Simulation summary

Ba3WN4 (space group Pbca); MPB, on r2SCAN with the gap of HSE06; smallest distance between the centers of two waveguides for 532 nm light: 645 nm
Th3Bi2As (space group C2/m); r2SCAN+rVV10; enthalpy of formation: -1.04 eV atom⁻¹
AgCuHgSnTe4 (space group I-4); HSE; calculated direct gap Eg^dir: 0.29 eV
Cu2ScTe3 (space group C2/m); Boltzmann equation in r2SCAN+rVV10 (remark: without scattering by electrons; metallic, and in good metals electrons carry most of the heat; the lattice part leaves out scattering by electrons, so may be too high); κL anisotropy (max/min) at 300 K from the r²SCAN phonon BTE: 2.10; lattice thermal conductivity along the least conductive direction at 300 K (BTE, r2SCAN): 1.60 W/m-K; r²SCAN+rVV10 κl,avg at T = 300 K: 2.6 W/m-K
Zn2InSbO6 (space group R3); r²SCAN; r2SCAN ω_min over optical modes at Γ and cell-doubling modes: 82 cm⁻¹
MoBr2Cl3 (space group P-1); r2SCAN+U+rVV10; volume: 26.7 Å3/atom
Pu2Si3 (space group Cmcm); r²SCAN; density ρ: 9.39 g/cm3; ΔE vs. competing phases: -1 meV per atom; atomisation energy per atom: 4.74 eV atom⁻¹; N(EF): 0.48 per eV per atom [measured: Pu2Si3 (pseudo AlB2 type, P6/mmm): density = 8.77 g/cm³ (from X-ray cell)]
CaSn2O5 (space group Pbam); HSE; calculated direct gap Eg^dir: 4.08 eV
Ba4BiS2(023) slab (space group Cmcm); r²SCAN; work function φ: 2.12 eV
Ta5W4(301) slab (space group I4/mmm); r²SCAN; work function φ: 4.83 eV
Cu6Mn9O20 (space group P-1), gap: HSE06, wavelength: 248, period: 100, width: 30, height: 150; r2SCAN+U with the gap of HSE06, with independent particles; optical constant n of the film at a wavelength of 248 nm: 2.28; Im(ñ) of the film at 248 nm: 1.40
Ca4Nb25O40 (space group P2/m); r²SCAN; lowest zone-centre optical mode frequency: 13 cm⁻¹; highest zone-centre vibrational wavenumber excluding the longitudinal-optical (LO) shift: 635 cm⁻¹
Dy3Ni6Ga2 (space group Im-3m); r2SCAN+rVV10, for the best-conducting or the mean polarisation (remark: above a zero of ε1 at 0.30 eV that is too damped to count); lowest plasmon energy (best-conducting or mean polarization): 14.69 eV
Mg2ZnP2 (space group P3m1); r²SCAN; density ρ: 3.19 g/cm3; ΔE vs. competing phases: 16 meV per atom
orthorhombic inverse perovskite Sr3SiO; the Bethe-Salpeter equation for an X-ray absorption spectrum (on r2SCAN's bands); X-ray absorption cross section at the first maximum of the oxygen K edge from the Bethe–Salpeter equation: 1.62 Mb
PoO2 (polonium(IV) oxide) (space group Fm-3m); PBE0; volume: 13.3 Å3/atom [measured: volume = 15.33 Å³/atom (diffraction)]
Ti10O13 (space group C2/m), (205) surface; r²SCAN; work function φ: 2.29 eV
PtGeS (space group Pca21); HSE; calculated direct gap Eg^dir: 2.00 eV; calculated energy gap including spin-orbit interaction: 1.45 eV; density ρ: 9.83 g/cm3; ΔE vs. competing phases: -172 meV per atom
CuPdSbS3 (space group P212121), temperature: 300; HSE; κL along c at 300 K (HSE06, phonon BTE): 2.50 W/m-K
YMoN3 (space group C2/c); HSE; minimum vertical separation between the two lowest conduction bands near the CBM (HSE06, up to 5 eV): 0.00 eV
Ti4BeN2(001) slab (space group Cmcm); r²SCAN; specific surface energy: 2.65 J m-2
Na5TaO5 (space group C2/c); r²SCAN; bulk modulus: 62 GPa
GaTaO4 (gallium orthotantalate) (space group Pnc2); r²SCAN; lattice contribution to the thermal conductivity at 300 K, maximized over direction (Boltzmann equation, r2SCAN functional): 7.58 W/m-K
AgCu2SbTe4 (space group I-42m); r2SCAN+rVV10 (remark: only rough, in a semimetal); ratio of the second-largest to the largest principal plasma energy: 1
Zn2SeS (space group P-4m2); HSE; calculated bandgap: 2.76 eV
AgCuInGaTe4(101) slab (space group I-4); r²SCAN; specific surface energy: 0.34 J m-2
Zr2CuGe4 (space group Cmcm); r2SCAN, with independent particles; Im(ñ) of the film at 365 nm: 2.99; optical constant n of the film at a wavelength of 365 nm: 2.94
CdAlBiTe (space group R3m); HSE; lattice thermal conductivity along the most conductive direction at 300 K from the Boltzmann transport equation with HSE06: 7.65 W/m-K
AsTe2Se6 (space group C2/m); linear response in PBEsol; EPC constant λ: 0.57
Sc2BiS(10-14) slab (space group R-3m); r²SCAN; work function φ: 3.60 eV
PdV2O6 (space group C2/c); r2SCAN+U; modulus of rigidity (G): 19 GPa; Young's modulus E: 51 GPa
AlS (aluminium monosulfide) (space group P63/mmc); r2SCAN+rVV10; maximum over directions of the lattice thermal conductivity (LTC) at 300 K using r²SCAN with a dispersion correction: 57.9 W/m-K